DFT results

formula, space group, case, functional, result, expt.
AlAs3Ga2, "Imm2, no. 44", uniaxial strain ε = +1.6% along [010], DFT-PBEsol, strain energy 1.915 meV/atom; uniaxial normal stress (compression negative) 1.675 GPa, -
Hf3ZrO8, C2/c, -, DFT-PBEsol, electron band mass 0.87 m0, -
Au5Ca, "F-43m, no. 216", -, DFT-PBE, lattice constant a 7.861 Å; density ρ 14.02 g/cm3; mean nearest-neighbour (NN) spacing 2.935 Å, a = 7.747 Å (powder)
HfO8Zr3, "Amm2, no. 38", "(010) biaxial strain, ε = -1%", rSCAN, electron band mass 0.86 m0, -
GaMnOsPt, "R3m, no. 160", uniaxial strain ε = +4.5% along [0001], DFT-PBE, net magnetic moment μ 0.0 Bohr magnetons per atom, -
BN, Fmm2, +2.4% uniaxial strain along [100], r2SCAN+rVV10, theoretical minimum direct energy gap 5.106 eV, "BN (hexagonal (h-BN), P63/mmc): smallest direct gap 6.4 eV (film, 300 K, photocurrent spectroscopy)"
AlInGa2O6, R3, -, PBE0, theoretical minimum direct energy gap 5.401 eV, -
C2SiTi, "P63mc, no. 186", "(0001) biaxial strain, ε = +1.5%", PET-MAD-S 1.6 (machine-learned potential), softest optical mode frequency at q = 0 (negative if unstable) 126.8 cm⁻¹, -
GaInO6Sn2, "R3, no. 146", -, SevenNet-0 (machine-learned potential), average volume per atom 13 A^3/atom, -
HfVS4, P21/m, -, DFT-r2SCAN, ΔE_f -1.3 eV per atom, -
HfNbSi4, "Amm2, no. 38", -, PET-MAD-S 1.6 (machine-learned potential), ΔE_f -0.5 eV per atom, -
FeAg, R-3m, -, DFT-r2SCAN, net magnetic moment μ 1.5 Bohr magnetons per atom, -